DFT results

AcCuF6 (R-3m) by SevenNet-0 (machine-learned potential) => volume 12.9 Å³ per atom
tristrontium aluminate (I4/mmm) by rigid-ion Morse (force field) => volume 13.1 Å³ per atom
Ta2CuCo3Al3 (Amm2) by MACE-MPA-0 (machine-learned potential) => volume 13.6 Å³ per atom
Ga2SeS (P-3m1) by PET-OMAD-S+D3(BJ) (machine-learned potential) => volume 21.5 Å³ per atom
Pt8Ag (P-31m) by r²SCAN => volume 15.4 Å³ per atom
Pb2Ti4O9ClF (Cm) by SevenNet-0 (machine-learned potential) => volume 14.2 Å³ per atom
CaCuAu3Al8 (C2/m) by PBEsol => volume 16.7 Å³ per atom
Pt8Cu (I4/mmm) by PBEsol => volume 14.6 Å³ per atom
In3AlN2AsP (P1) by PBEsol => volume 21.3 Å³ per atom
CaBiS2Cl (C2/m) by MACE-MPA-0 (machine-learned potential) => volume 27.5 Å³ per atom
CoAg2Ni6Cu6 (Fmm2) by r²SCAN => volume 11.9 Å³ per atom
TiNbCo2Si2 (Cm) by HSE06 => volume 14.5 Å³ per atom
Ta3MoW2Al2 (I4mm) by HSE06 => volume 16.4 Å³ per atom
VNiGe (P21/m) by r²SCAN+rVV10 => volume 12.4 Å³ per atom
ThCo2P2 (P4/nmm) by PET-OMat-S (machine-learned potential) => volume 14.8 Å³ per atom
Cr3NAs (I4/mcm) by SevenNet-0 (machine-learned potential) => volume 11.2 Å³ per atom [measured: volume = 11.59 Å³/atom (diffraction)]
PdZnF6 (R-3) by PET-OMat-S+D3(BJ) (machine-learned potential) => volume 12.4 Å³ per atom [measured: volume = 12.10 Å³/atom (diffraction)]
LaAlS3 (R-3c) by OFR2 => volume 20.1 Å³ per atom
SrSc4Zn5 (P4/mmm) by r²SCAN => volume 20.1 Å³ per atom
CsFe2Se3 (Cmcm) by PBEsol => volume 24.4 Å³ per atom
Sr2SiGeH12 (R-3m) by PBEsol+D3 => volume 9.5 Å³ per atom
In4AlSb5 (I-4m2) by r²SCAN+rVV10 => volume 33.5 Å³ per atom
ScGa2AlO6 (C2/c) by MACE-MPA-0 (machine-learned potential) => volume 11.1 Å³ per atom
MgRhZn (I4/mmm) by PET-OMat-S (machine-learned potential) => volume 16.5 Å³ per atom